Q: What does HISS+SOC give for HfPt3S8 (space group P-3m1) (+1.5% biaxial strain in the (0001) plane)?
A: The computed smallest direct gap is 2.106 eV.

Task: estimate the LDA result for MgCd3Zr4Zn4 (space group I4mm) (remark: doubtful: it includes the strain energy of another functional's geometry).
Answer: enthalpy of mixing ΔH_mix from the P4/nmm end members MgZrZn and CdZrZn -21.12 meV atom⁻¹

Task: estimate the r2SCAN result for LaIr2Al2 (space group I4/mmm) (on the lattice of LaIr2Ga2).
Answer: density of states within about 0.2 eV of the Fermi energy 0.486 states/eV per atom, isotropically averaged Drude plasma energy 4.571 eV, Drude plasma frequency for light polarized in the basal plane 3.667 eV, c-axis Drude plasma frequency 5.982 eV, mean ρ0 × λ over crystal directions 14.26 10⁻¹⁶ Ω m² and ρλ perpendicular to the c-axis 21.57 10⁻¹⁶ Ω m²

Task: estimate the LDA result for C40 tantalum digermanide.
Answer: heat of formation -0.33 eV per atom

Task: estimate the r2SCAN result for CaPdAu6 (space group I4/mmm).
Answer: heat of formation -0.32 eV per atom

Task: estimate the DD-RSH-CAM result for K3ClBr2 (space group P-3m1) (at 2 GPa).
Answer: computed smallest direct gap 8.157 eV

Task: estimate the r2SCAN result for Zr4CN3 (space group Pm-3m).
Answer: heat of formation -1.76 eV per atom

In experiments on unstrained Sc2O3 (Ia-3), the volume is 11.80 Å³/atom (diffraction).
Q: What does r²SCAN+rVV10 give for B-type Sc2O3 (space group C2/m) (-1.5% uniaxial strain along [001])?
A: The average volume per atom is 10.9 Å^3/atom.

Q: What does PBEsol give for Hf3SnC (space group Pm-3m)?
A: The bulk modulus B is 153 GPa.

Q: What does PBEsol give for La5Si (space group Cmmm)?
A: The density of states within about 0.2 eV of the Fermi energy is 1.224 states/eV per atom, the GH is 21.10 GPa, the polycrystalline Young's modulus (Hill) is 53.64 GPa, the isotropically averaged Drude plasma energy is 3.961 eV, the mean ρ0 × λ over crystal directions is 12.82 10⁻¹⁶ Ω m² and the Poisson's ratio (Voigt–Reuss–Hill average) is 0.271.

Task: estimate the Tersoff (force field) result for SiGe (space group R-3m) (+1.5% biaxial strain in the (0001) plane).
Answer: E_strained − E_unstrained 5.833 meV atom⁻¹ and average in-plane normal stress (+ tensile, − compressive) 2.866 GPa

Experiment gives unstrained KF (rock-salt, Fm-3m) a band gap of 11.0 eV (approximate).
Q: What does PBEsol give for KF (space group Fm-3m) (+1.6% biaxial strain in the (111) plane)?
A: The computed VBM–CBM gap is 6.02 eV.

Q: What does PBEsol+SOC give for MoN2F4 (space group P-1) (at 2 GPa)?
A: The net magnetic moment μ is 0.28 Bohr magnetons per atom.

Task: estimate the PBEsol result for CaZr2Ni2 (space group I4/mmm) (on the lattice of CaZr2Ir2) (remark: without LO-TO splitting).
Answer: ω_max(Γ) 203 cm-1

Q: What does rVV10 give for MoVSe4 (space group P-6m2)?
A: The heat of formation is -0.62 eV per atom.

Task: estimate the rMS-RPBEl result for Ti4ZnInN2 (space group P-6m2).
Answer: density of states within about 0.2 eV of the Fermi energy 0.459 states/eV per atom